Calculations on Sc2GaAlN4 (C2/m) with PET-OMat-S (machine-learned potential) yield a bulk modulus of 203 GPa.

With DFT-PBE, we obtain for InSb (P63/mmc, No. 194) a density of states at the Fermi level of 0.559 states/eV per atom, a mean Fermi velocity of 8.332 10⁵ m/s and an energy relative to the zinc blende structure of 166.8 meV/atom.

Calculations on a nanosheet of NiO2 (+3% in-plane biaxial strain) with DFT-PBEsol yield an ionization energy of 7.96 eV.

Calculations on As2In3Sb (P3m1, No. 156) with DFT-PBEsol yield a volume of 30.3 Å³/atom.

With DFT-PBEsol, we obtain for O6Pb2TiZr (P4mm, No. 99) a volume of 13.4 Å³/atom.

With PBE+rVV10L, we obtain for AlBN2 (P3m1, No. 156) a lowest optical phonon at the zone centre (negative if imaginary) of 302.9 cm⁻¹.

With PBE0, we obtain for CdTe2Zn (P-4m2, No. 115) (+2.4% (001) biaxial strain) a calculated smallest direct gap of 2.537 eV.

Calculations on AuCu3Sn4 (C2/m, No. 12) with DFT (r2SCAN) yield a density of states within about 0.2 eV of the Fermi level of 0.305 states/eV per atom.

With GFN1-xTB (tight binding), we obtain for O2Ti(B) (-0.8% (001) biaxial strain) a volume of 10.5 Å³/atom. In the lab, unstrained TiO2 (P42/mnm) shows a volume of 10.38 Å³/atom (diffraction).

Calculations on MnCo4Ni3 (P-4m2) (+2% uniaxial strain along [001]) with DFT-PBEsol yield a net moment of 1.41 μB/atom.

Calculations on NaTl-type LiCd (Fd-3m) with DFT-PBEsol yield an elastic constant C44 of 36.53 GPa, a melting point of 753.1 K and a Poisson's ratio (Hill average) of 0.311. In the lab, it shows a melting point of 822 K.

Calculations on GeNiSi (F-43m, No. 216) with DFT-PBE yield a density of states within about 0.2 eV of the Fermi level of 0.341 states/eV per atom and a mean Fermi velocity of 7.732 10⁵ m/s.